HSE06+D3 gives Ga₃InTe₂Se₂ (Cm, no. 8) (-1% [010] uniaxial strain) a volume per atom of 29.1 Å3/atom.
r²SCAN+rVV10 gives Hf₂O (P3̄m1, no. 164) a volume per atom of 15.1 Å3/atom.
DFT-PBEsol predicts that Al₄PAsSb₂ (Cm, no. 8) (-1.5% [001] uniaxial strain) has a volume per atom of 25.0 Å3/atom.
PET-OMat-S (machine-learned potential) gives Cu₃NaTe₂ (R3̄m, no. 166) a volume per atom of 21.1 Å3/atom.
BEEF-vdW predicts that C₂H₁₂B₂N₂ (P2₁/c, no. 14) has a volume per atom of 8.2 Å3/atom. In experiments on C2H12B2N2 (P21/c), the volume is 7.55 Å³/atom (100 K, diffraction).
N12 predicts that Ta₂Ag₂MgBaO₈ (P3̄, no. 147) has a volume per atom of 14.4 Å3/atom.
DFT (LDA) predicts that Al₃CuCo₂ (P4/mmm, no. 123) has a volume per atom of 11.4 Å3/atom.
DFT (r2SCAN) gives InPt₂Zr (P4₂/mmc, no. 131) a volume per atom of 18.5 Å3/atom.
DFT (r2SCAN) predicts that lanthanum gallate (Pm3̄m, no. 221) has a volume per atom of 11.7 Å3/atom. In the lab, LaGaO3 (Pnma) shows a volume of 11.74 Å³/atom (diffraction).
DFT (r2SCAN) predicts that In6GaN7 (R3) (+1.2% uniaxial strain along [1-100]) has a volume per atom of 15.0 Å3/atom.
MACE-MPA-0 (machine-learned potential) predicts that Sn₂Cu₂P₃Sb (C2, no. 5) has a volume per atom of 23.6 Å3/atom.
DFT (r2SCAN) gives In₄Al₂Ba₃ (C2/m, no. 12) a volume per atom of 32.5 Å3/atom.